Simulation summary

r2SCAN meta-GGA predicts that LaYAl2O6 (R32, No. 155) (under uniaxial strain of +3.6% in the [11-20] direction, other dimensions fixed) (remark: without LO-TO splitting) has a highest zone-center phonon frequency of 729 cm⁻¹.

PET-OMat-S (machine-learned potential) predicts that hexagonal CdSe (+2% strain applied along the [0001] axis) (remark: without LO-TO splitting) has a highest zone-center phonon frequency of 169 cm⁻¹.

SevenNet-0 (machine-learned potential) gives B2 CoSi (remark: without LO-TO splitting) a highest zone-center phonon frequency of 264 cm⁻¹. In experiments on CoSi (P213), the highest zone-centre phonon is 420 cm⁻¹ (single crystal, infrared reflectivity).

PET-OMat-S (machine-learned potential) gives NbWAs2P2 (Cm, No. 8) (remark: without LO-TO splitting) a highest zone-center phonon frequency of 357 cm⁻¹.

DFT (PBE) gives CaMnF4 (I4/mcm) (+1.2% biaxial strain in the (001) plane) (remark: without LO-TO splitting) a highest zone-center phonon frequency of 422 cm⁻¹.

DFT (PBEsol) gives Cd5S2SeTe2 (R3m, No. 160) (-2.25% strain applied along the [0001] axis) (remark: without LO-TO splitting) a highest zone-center phonon frequency of 280 cm⁻¹.

SevenNet-l3i5 (machine-learned potential) predicts that Cs2AuCl4 (I4/mmm, No. 139) (remark: without LO-TO splitting) has a highest zone-center phonon frequency of 268 cm⁻¹.

r2SCAN meta-GGA predicts that Se (P3121) (remark: doubtful: it relaxed to a cell whose proportions differ from the given one's by over 8%; without LO-TO splitting) has a highest zone-center phonon frequency of 245 cm⁻¹. When it is measured, the highest zone-centre phonon is 237 cm⁻¹ (Raman-active A1 mode).